| Compound | Space group | Theory | Remark | Result | lab value |
|---|---|---|---|---|---|
| Mg₃Be₄Te₇ | P2₁ | r²SCAN | - | computed least direct gap 3.05 eV | - |
| GeO₂ | Pbcn | HSE | - | computed least direct gap 4.01 eV | GeO2 (rutile, P42/mnm): band gap = 4.68 eV (10 K, optical absorption) |
| MoTeSe | P63mc | HSE | - | computed least direct gap 1.63 eV | - |
| Mn₂Ga₂Se₅ | P3̄m1 | HSE | - | computed least direct gap 1.01 eV | - |
| MoTeO₆ | P2₁ | r2SCAN+U | - | computed least direct gap 2.23 eV | - |
| NdZnSbO | P4/nmm | HSE | 4f levels left out | computed least direct gap 0.86 eV | - |
| BaZn₃Se₄ | P3₁21 | HSE | - | computed least direct gap 2.35 eV; computed band gap with spin-orbit coupling 2.23 eV | - |
| Fe₂AsSe₃ | P2₁/c | r²SCAN | - | computed least direct gap 0.41 eV | - |
| HfSnSeS₂ | Pnma | HSE | - | computed least direct gap 1.38 eV | - |
| Sr₂CuH₅ | Ama2 | HSE | - | computed least direct gap 3.67 eV; computed band gap with spin-orbit coupling 2.90 eV | - |
| Mg₁₀(CN₂)₉BrCl | P3m1 | HSE | - | computed least direct gap 3.60 eV | - |
| YPa₃V₄WSi₃O₂₈ | P1 | r2SCAN+U | - | computed least direct gap 2.58 eV | - |
| Sn2GeO6 | P42/mnm | HSE | - | computed least direct gap 3.03 eV; computed band gap with spin-orbit coupling 3.03 eV; density 6.78 g/cm³; energy above competing phases 29 meV/atom | - |
| cubic LiZnSb | - | HSE | - | computed least direct gap 1.60 eV; computed band gap with spin-orbit coupling 0.91 eV | - |
| RbIn₉As₈Te₂ | P4₂/mmc | HSE | - | computed least direct gap 0.55 eV | - |
| KNbB₂O₆ | Cmc2₁ | r²SCAN | - | computed least direct gap 4.36 eV | - |
| Zn(SH)₂ | Fdd2 | HSE | - | computed least direct gap 4.32 eV | - |
| LiCrSiO₄ | Pnma | HSE | - | computed least direct gap 4.56 eV; density 3.75 g/cm³; energy above competing phases 26 meV/atom | - |
| SnICl | Pnma | HSE06+D3 | - | computed least direct gap 3.11 eV; computed band gap with spin-orbit coupling 2.89 eV; density 5.22 g/cm³; energy above competing phases -19 meV/atom | - |
| Rb3BaSrTaO6 | C2 | HSE | - | computed least direct gap 4.42 eV; computed band gap with spin-orbit coupling 4.41 eV | - |
| Y₃IrO₆ | R3̄ | HSE | - | computed least direct gap 3.67 eV | - |
| PbF3 | P42/m | HSE06+D3 | - | computed least direct gap 3.56 eV; computed band gap with spin-orbit coupling 3.48 eV; density 7.06 g/cm³; energy above competing phases -30 meV/atom | - |
| InGa₂Te₃ | C2/m | HSE | - | computed least direct gap 1.74 eV | - |
| KY2AsTe2 | P-3m1 | HSE | - | computed least direct gap 2.04 eV; computed band gap with spin-orbit coupling 0.57 eV | - |
| 1T-PtS2 | P-3m1 | HSE | - | computed least direct gap 1.61 eV; computed band gap with spin-orbit coupling 1.30 eV | band gap = 0.95 eV |
| PaCoSn | F4̄3m | HSE | - | computed least direct gap 1.41 eV; computed band gap with spin-orbit coupling 0.66 eV | - |
| Lu₄Hf₃S₁₂ | C2/m | r2SCAN+D4 | - | computed least direct gap 2.23 eV | - |
| BeWH₄CO₄ | F4̄3m | HSE | - | computed least direct gap 6.56 eV; computed band gap with spin-orbit coupling 6.18 eV | - |
| Li₂Cr₂O₇ | Fdd2 | HSE | - | computed least direct gap 3.67 eV | - |
| Na₂Ag₂GaAl₃O₈ | P1 | HSE | - | computed least direct gap 3.53 eV; computed band gap with spin-orbit coupling 3.07 eV; density 4.37 g/cm³; energy above competing phases 24 meV/atom | - |
| inverse perovskite Ba₃SiO | - | HSE | - | computed least direct gap 0.69 eV; computed band gap with spin-orbit coupling 0.69 eV; density 4.92 g/cm³; energy above competing phases -3 meV/atom | band gap = 0.62 eV (orthorhombic inverse perovskite, ceramic, 300 K, diffuse reflectance) |
| PdAu₂O₄ | Fddd | HSEsol | - | computed least direct gap 2.23 eV; computed band gap with spin-orbit coupling 2.18 eV; density 10.19 g/cm³; energy above competing phases 136 meV/atom | - |